DFT results

Calculations on rhombohedral Ga7As6Sb (R3m) with PET-OMAD-S+D3(BJ) (machine-learned potential) (remark: without LO-TO splitting) yield a highest Γ-point phonon frequency of 273 cm⁻¹.
Calculations on CsCl-type InLa with PET-OMAD-S (machine-learned potential) (remark: without LO-TO splitting) yield a highest Γ-point phonon frequency of 101 cm⁻¹.
With PET-OMAD-S (machine-learned potential), we obtain for huanzalaite (MgWO4) (biaxially strained by +1% in the (001) plane) (remark: without LO-TO splitting) a highest Γ-point phonon frequency of 887 cm⁻¹. When unstrained MgWO4 (P2/c) is measured, the highest zone-centre phonon is 917 cm⁻¹ (Raman spectroscopy).
With r2SCAN, we obtain for epsilon-Ti2N (P42/mnm) (remark: without LO-TO splitting) a highest Γ-point phonon frequency of 641 cm⁻¹.
With HSE06, we obtain for cubic HfTiMoNi (F-43m) (remark: without LO-TO splitting) a highest Γ-point phonon frequency of 243 cm⁻¹.
Calculations on Ga2Al3P2As3 (R3m) with GFN1-xTB (tight binding) (remark: without LO-TO splitting) yield a highest Γ-point phonon frequency of 418 cm⁻¹.
With PBEsol+U, we obtain for rhombohedral CaNiF6 (R-3) (remark: without LO-TO splitting) a highest Γ-point phonon frequency of 625 cm⁻¹.
With r2SCAN, we obtain for monoclinic BaSnS3 (C2/m) (remark: without LO-TO splitting) a highest Γ-point phonon frequency of 347 cm⁻¹.
Calculations on Cd2Pb3S3Se2 (Imm2) (on the lattice of Cd2Hg3S3Se2) with PBEsol (remark: without LO-TO splitting) yield a highest Γ-point phonon frequency of 346 cm⁻¹.
With r2SCAN, we obtain for tetragonal Ba2RuRhGe2 (P-4m2) (uniaxial strain ε = +1% along [100]) (remark: without LO-TO splitting) a highest Γ-point phonon frequency of 262 cm⁻¹.
Calculations on LaYCN2O2 (P3m1) (at 5 GPa) with SevenNet-l3i5 (machine-learned potential) (remark: without LO-TO splitting) yield a highest Γ-point phonon frequency of 2211 cm⁻¹.
Calculations on tetragonal Ba4Sn3O10 (I4/mmm) with PBEsol (remark: without LO-TO splitting) yield a highest Γ-point phonon frequency of 679 cm⁻¹.